Experimentally, Rh (Fm-3m) has a volume of 13.75 Å³/atom (diffraction). According to PET-OMat-S (machine-learned potential), hcp Rh in P63/mmc has a volume per atom of 14.1 Å3/atom.